VTa [R-3m] by MACE-MPA-0 (machine-learned potential) -> mean atomic volume 16 Å³/atom
AgInCuSn [Pm], at 4.5 GPa by GGA-PBE -> mean atomic volume 20 Å³/atom
BaPd₂PSb [P4mm], +2% biaxial strain in the (001) plane by MACE-MPA-0 (machine-learned potential) -> mean atomic volume 24 Å³/atom
alpha-quartz SiO₂, +2% uniaxial strain along [1-100] by GGA-PBE -> mean atomic volume 14 Å³/atom [expt.: unstrained SiO2 (P3221): volume 12.54 Å³/atom (diffraction)]
tiemannite (HgSe) by GGA-PBEsol -> mean atomic volume 29 Å³/atom [expt.: volume 27.98 Å³/atom (diffraction)]
Bi₃SbPO₄Cl [Cm], +2.4% biaxial strain in the (001) plane by CHGNet 0.3.0 (machine-learned potential) -> mean atomic volume 20 Å³/atom
Ni₂PdIn₃ [Cmmm] by PET-OMAD-S (machine-learned potential) -> mean atomic volume 18 Å³/atom
RuFeAl₂ [P4/mmm], at 4 GPa by SevenNet-0 (machine-learned potential) -> mean atomic volume 13 Å³/atom
C15 ScAl₂ [Fd-3m] by PET-OMAD-S (machine-learned potential) -> mean atomic volume 18 Å³/atom
NdMn2Si2 [I4/mmm], +0.75% uniaxial strain along [110] by GGA-PBEsol -> mean atomic volume 16 Å³/atom [expt.: unstrained NdMn2Si2 (I4/mmm): volume 16.98 Å³/atom (diffraction)]
ordered Ta₀.₂₅Nb₀.₇₅As₀.₅P₀.₅ [Pmm2], +2.4% uniaxial strain along [001] by PET-OMat-S (machine-learned potential) -> mean atomic volume 17 Å³/atom
ordered Cd₀.₂₅Hg₀.₂₅Zn₀.₅S [P3m1] by r²SCAN -> mean atomic volume 22 Å³/atom
PbSnO3 [P4mm] by DFT-LDA -> mean atomic volume 13 Å³/atom [expt.: PbSnO3 (Fd-3m): volume 15.39 Å³/atom (diffraction)]
Ta₂NbC₃ [P-6m2], -3% uniaxial strain along [0001] by PET-MAD-S 1.6 (machine-learned potential) -> mean atomic volume 13 Å³/atom
TiTa₇Al₂C₆ [P3m1], -0.5% biaxial strain in the (0001) plane by r²SCAN -> mean atomic volume 13 Å³/atom
InNbO2S2 [P21], -1.6% biaxial strain in the (001) plane by GGA-PBEsol -> mean atomic volume 15 Å³/atom
β-brass (ZnCu) [Pm-3m] by PET-OMat-S (machine-learned potential) -> mean atomic volume 13 Å³/atom [expt.: volume 12.77 Å³/atom (diffraction)]
AlB₅P₆ [Amm2] by GFN1-xTB (tight binding) -> mean atomic volume 18 Å³/atom
CuZn₅O₆ [P3m1] by GGA-PBEsol -> mean atomic volume 12 Å³/atom
orthorhombic WSnO₄, +2.4% biaxial strain in the (010) plane by GGA-PBEsol -> mean atomic volume 14 Å³/atom [expt.: unstrained WSnO4 (Pnna): volume 13.65 Å³/atom (diffraction)]
2H-CuInO2 [P63/mmc], +2.4% biaxial strain in the (0001) plane by GGA-PBE -> mean atomic volume 15 Å³/atom [expt.: unstrained CuInO2 (R-3m): volume 13.60 Å³/atom (diffraction)]
InGaPSb [R3m], +1.5% biaxial strain in the (0001) plane by GGA-PBEsol -> mean atomic volume 27 Å³/atom
Zr₃Nb₂Cr₃N₈ [Pm] by GGA-PBEsol -> mean atomic volume 10 Å³/atom
beta-Ti₃Au [Pm-3n], +1.6% biaxial strain in the (001) plane by WC -> mean atomic volume 16 Å³/atom [expt.: unstrained Ti3Au (Pm-3n): volume 16.54 Å³/atom (diffraction)]